DFT results

BaW₄B₄ [C2/m, #12] / r²SCAN / V/N 17 Å3/atom
Th₃Ir₃O₁₁ [Pn-3, #201] / r²SCAN / V/N 12 Å3/atom
calcio-olivine (Ca₂SiO₄) / r2SCAN+rVV10 / V/N 14 Å3/atom [measured: volume = 13.72 Å³/atom (diffraction)]
Hf₄NiAg₂Te [Cmcm, #63] / r²SCAN / V/N 20 Å3/atom
SrCaN [C2/m, #12] / vdW-DF-cx / V/N 26 Å3/atom
ThNi₂P₂ [Pnma, #62] / r²SCAN / V/N 16 Å3/atom
CsSc₂SbTe₂ [P-3m1, #164] / r²SCAN / V/N 32 Å3/atom
Ba5(BO3)3Br [P63] / r2SCAN+rVV10 / V/N 18 Å3/atom
Ti₂RuSn [F-43m, #216] / r²SCAN / V/N 16 Å3/atom
Th₂O₂Se [P-3m1, #164] / r²SCAN / V/N 19 Å3/atom
Ni3InSbS2 [R-3m] / r²SCAN / V/N 16 Å3/atom
Hf₃Si₄AsTe [Pmmn, #59] / r²SCAN / V/N 19 Å3/atom
AgIn₃P₂Se₂ [P-4m2, #115] / HSE06+D3 / V/N 26 Å3/atom
HfPd5Pb2 [I4/mmm] / r²SCAN / V/N 20 Å3/atom
Ag₂AlTe₃ [Cc, #9] / r²SCAN / V/N 31 Å3/atom
Pt₈Ag [P-31m, #162] / r²SCAN / V/N 15 Å3/atom